Experimentally, CF4 (C2/c) has a = 8.435, b = 4.32, c = 8.48 Å (diffraction, on the paper's own axes).
Task: estimate the r2SCAN+D3(BJ) result for carbon tetrafluoride (C2/c) (remark: doubtful).
Answer: unit cell dimension a 8.354 Å, length of lattice vector b 4.213 Å and lattice parameter c 8.261 Å

Q: What does r²SCAN give for O6PbRuTi2 (Fm-3m) (pressurized to 8 GPa)?
A: The unit cell dimension a is 7.690 Å, the crystal density is 7.303 g cm⁻³, the ⟨d_NN⟩ is 2.082 Å and the mean distance between the ruthenium site and the 12 closest atoms is 2.719 Å.

Q: What does GGA-PBEsol give for FeRh2Se4 (P-1)?
A: The unit cell dimension a is 3.638 Å, the length of lattice vector b is 6.222 Å, the lattice parameter c is 6.339 Å, the crystal density is 8.058 g cm⁻³ and the ⟨d_NN⟩ is 2.428 Å.

Q: What does GGA-PBEsol give for ordered SnS0.2Te0.8 (R3m) ((11-20) in-plane biaxial strain of +3%)?
A: The unit cell dimension a is 4.457 Å, the lattice parameter c is 54.75 Å, the crystal density is 6.157 g cm⁻³, the ⟨d_NN⟩ is 2.976 Å, the smallest first-neighbour distance of tin is 2.753 Å and the maximum first-shell Sn–neighbour separation r_max is 3.443 Å.

Experimentally, unstrained SnO2 (rutile, P42/mnm) has a = 4.738, c = 3.188 Å (299 K, X-ray diffraction). Experimentally, unstrained SnO2 (tetragonal, P42/mnm) has a density of 6.85 g/cm³ (298 K).
Q: What does HSE give for cassiterite (tin dioxide) (under uniaxial strain of +1.6% in the [110] direction)?
A: The unit cell dimension a is 4.798 Å, the lattice parameter c is 3.170 Å, the crystal density is 6.860 g cm⁻³, the ⟨d_NN⟩ is 2.059 Å, the smallest first-neighbour distance of oxygen is 2.053 Å and the maximum first-shell O–neighbour separation r_max is 2.092 Å.

Task: estimate the HSE result for Na2P2Th (P-3m1).
Answer: unit cell dimension a 4.366 Å, lattice parameter c 7.401 Å, crystal density 4.621 g cm⁻³ and ⟨d_NN⟩ 2.851 Å

Task: estimate the r²SCAN result for Ag8Au (I4/mmm).
Answer: unit cell dimension a 8.733 Å, lattice parameter c 4.090 Å, crystal density 11.29 g cm⁻³ and ⟨d_NN⟩ 2.899 Å

Q: What does GGA-PBEsol give for Co5Mo2Rh (Amm2)?
A: The unit cell dimension a is 4.083 Å, the length of lattice vector b is 5.150 Å, the lattice parameter c is 8.828 Å, the crystal density is 10.55 g cm⁻³, the ⟨d_NN⟩ is 2.486 Å and the smallest first-neighbour distance of molybdenum is 2.465 Å.

Q: What does HSE give for AlGa4InP6 (Pmm2) (under uniaxial strain of +3% in the [001] direction)?
A: The unit cell dimension a is 3.872 Å, the length of lattice vector b is 3.874 Å, the lattice parameter c is 17.15 Å, the crystal density is 3.915 g cm⁻³, the ⟨d_NN⟩ is 2.394 Å and the smallest first-neighbour distance of phosphorus is 2.375 Å.

Task: estimate the HSE result for Al3GaIn6P10 (Pm) ((100) in-plane biaxial strain of -4.5%).
Answer: unit cell dimension a 7.225 Å, length of lattice vector b 3.865 Å, lattice parameter c 15.99 Å, crystal density 4.323 g cm⁻³, ⟨d_NN⟩ 2.380 Å and smallest first-neighbour distance of gallium 2.299 Å

Q: What does GGA-PBEsol give for Ag2IrMn3 (Pm)?
A: The unit cell dimension a is 4.626 Å, the length of lattice vector b is 4.521 Å, the lattice parameter c is 4.761 Å, the crystal density is 10.92 g cm⁻³, the ⟨d_NN⟩ is 2.634 Å and the angle between the a and c axes of the conventional cell is 119.0 deg.

Q: What does r²SCAN give for Ge2Rh6SnTi3 (Immm)?
A: The unit cell dimension a is 4.011 Å, the length of lattice vector b is 7.217 Å, the lattice parameter c is 12.07 Å, the crystal density is 9.742 g cm⁻³ and the ⟨d_NN⟩ is 2.634 Å.

When C15H30InN3O3S3 (P-1) is measured, a = 9.588, b = 9.74, c = 13.79 Å (single crystal, 203 K, single-crystal X-ray diffraction, on the paper's own axes).
Task: estimate the r2SCAN+D3(BJ) result for C15H30InN3O3S3 (P-1) (at 1.5 GPa).
Answer: unit cell dimension a 9.305 Å, length of lattice vector b 9.231 Å, lattice parameter c 12.78 Å, crystal density 1.751 g cm⁻³, ⟨d_NN⟩ 1.178 Å and smallest first-neighbour distance of oxygen 1.263 Å

Q: What does HSE06+D3 give for ClGeH2I (Pna21) (pressurized to 6 GPa)?
A: The unit cell dimension a is 7.963 Å, the length of lattice vector b is 3.900 Å, the lattice parameter c is 22.83 Å, the crystal density is 4.441 g cm⁻³, the ⟨d_NN⟩ is 1.836 Å and the smallest first-neighbour distance of iodine is 2.511 Å.

Q: What does r2SCAN+D3(BJ) give for Se4Te3 (C2/m) (pressurized to 1.5 GPa)?
A: The unit cell dimension a is 12.49 Å, the length of lattice vector b is 3.850 Å, the lattice parameter c is 8.976 Å, the crystal density is 5.827 g cm⁻³, the ⟨d_NN⟩ is 2.699 Å and the smallest first-neighbour distance of selenium is 2.501 Å.

Q: What does GGA-PBEsol give for C4Cr4Y (I4/m)?
A: The unit cell dimension a is 7.726 Å, the lattice parameter c is 3.157 Å, the crystal density is 6.078 g cm⁻³ and the ⟨d_NN⟩ is 1.967 Å.

Q: What does GGA-PBEsol give for Co3CrV4 (P4/mmm) ((001) in-plane biaxial strain of -1%)?
A: The unit cell dimension a is 2.838 Å, the lattice parameter c is 11.50 Å, the crystal density is 7.757 g cm⁻³, the ⟨d_NN⟩ is 2.462 Å, the smallest first-neighbour distance of vanadium is 2.445 Å and the maximum first-shell V–neighbour separation r_max is 2.912 Å.

Q: What does r²SCAN give for Cu2Ni3Zn3 (Immm) ((001) in-plane biaxial strain of +3%)?
A: The unit cell dimension a is 2.856 Å, the length of lattice vector b is 4.201 Å, the lattice parameter c is 16.11 Å, the crystal density is 8.578 g cm⁻³, the ⟨d_NN⟩ is 2.464 Å and the smallest first-neighbour distance of nickel is 2.443 Å.

Q: What does r²SCAN give for O6SeY2 (I-42m) ((110) in-plane biaxial strain of -2%)?
A: The unit cell dimension a is 4.024 Å, the lattice parameter c is 14.64 Å, the crystal density is 4.944 g cm⁻³, the ⟨d_NN⟩ is 1.908 Å, the smallest first-neighbour distance of yttrium is 2.247 Å and the maximum first-shell Y–neighbour separation r_max is 2.279 Å.

Task: estimate the r²SCAN result for Al3CNb5 (P63/mcm).
Answer: unit cell dimension a 7.833 Å, lattice parameter c 5.312 Å, crystal density 6.560 g cm⁻³ and ⟨d_NN⟩ 2.492 Å

Q: What does r²SCAN give for BaCrNbO6Sr (F-43m) (non-spin-polarized)?
A: The unit cell dimension a is 7.921 Å, the crystal density is 6.225 g cm⁻³ and the ⟨d_NN⟩ is 2.130 Å.

Task: estimate the r2SCAN+D3(BJ) result for S5SnTeV2 (P3m1) ((0001) in-plane biaxial strain of +0.5%).
Answer: unit cell dimension a 3.421 Å, lattice parameter c 18.14 Å, crystal density 4.593 g cm⁻³, ⟨d_NN⟩ 2.487 Å, smallest first-neighbour distance of vanadium 2.354 Å and maximum first-shell V–neighbour separation r_max 2.434 Å

Q: What does r²SCAN give for Ca2HgO2I2 (C2/m)?
A: The unit cell dimension a is 11.94 Å, the length of lattice vector b is 4.032 Å, the lattice parameter c is 8.542 Å, the crystal density is 5.511 g cm⁻³, the ⟨d_NN⟩ is 2.499 Å and the angle between the a and c axes of the conventional cell is 123.9 deg.

Q: What does r²SCAN give for O4TaTi (P2/c)?
A: The unit cell dimension a is 4.704 Å, the length of lattice vector b is 5.647 Å, the lattice parameter c is 5.050 Å, the crystal density is 7.249 g cm⁻³, the ⟨d_NN⟩ is 1.949 Å and the angle between the a and c axes of the conventional cell is 91.11 deg.

Task: estimate the GGA-PBEsol result for F5InNb (Imma).
Answer: unit cell dimension a 7.950 Å, length of lattice vector b 8.016 Å, crystal density 3.876 g cm⁻³ and ⟨d_NN⟩ 2.054 Å

Q: What does GGA-PBEsol give for CoRh8 (I4/mmm) (pressurized to 8 GPa)?
A: The unit cell dimension a is 7.897 Å, the lattice parameter c is 3.720 Å, the crystal density is 12.63 g cm⁻³, the ⟨d_NN⟩ is 2.608 Å, the smallest first-neighbour distance of cobalt is 2.614 Å and the maximum first-shell Co–neighbour separation r_max is 2.616 Å.

Task: estimate the GGA-PBEsol result for zinc titanium nitride (I-42d).
Answer: unit cell dimension a 4.553 Å, lattice parameter c 9.106 Å, crystal density 4.971 g cm⁻³ and ⟨d_NN⟩ 1.944 Å

When SnSe (orthorhombic, Pnma) at ambient pressure is measured, the density is 6.179 g/cm³ (300 K).
Task: estimate the HSE result for SnSe (I4/m) (at 3 GPa).
Answer: unit cell dimension a 11.13 Å, lattice parameter c 3.821 Å, crystal density 5.545 g cm⁻³, ⟨d_NN⟩ 2.678 Å, smallest first-neighbour distance of tin 2.678 Å and maximum first-shell Sn–neighbour separation r_max 3.085 Å

Q: What does r²SCAN give for Co3NiRu2 (Pm) (pressurized to 1.5 GPa)?
A: The unit cell dimension a is 6.044 Å, the length of lattice vector b is 2.592 Å, the lattice parameter c is 9.296 Å, the crystal density is 10.32 g cm⁻³, the ⟨d_NN⟩ is 2.476 Å and the smallest first-neighbour distance of nickel is 2.457 Å.

Q: What does GGA-PBEsol give for AgAu2Sn (Cmc21)?
A: The unit cell dimension a is 3.157 Å, the length of lattice vector b is 10.76 Å, the lattice parameter c is 8.958 Å, the crystal density is 13.54 g cm⁻³ and the ⟨d_NN⟩ is 2.800 Å.

Task: estimate the HSE06+D3 result for C16H4Cl4N4 (P-1).
Answer: unit cell dimension a 5.845 Å, length of lattice vector b 6.168 Å, lattice parameter c 10.66 Å, crystal density 1.775 g cm⁻³ and ⟨d_NN⟩ 1.314 Å

When CrSb2 (loellingite, Pnnm) is measured, the density is 7.24 g/cm³.
Q: What does GGA-PBEsol give for CrSb2 (Pnn2)?
A: The unit cell dimension a is 5.947 Å, the length of lattice vector b is 6.802 Å, the lattice parameter c is 3.252 Å, the crystal density is 7.461 g cm⁻³ and the ⟨d_NN⟩ is 2.652 Å.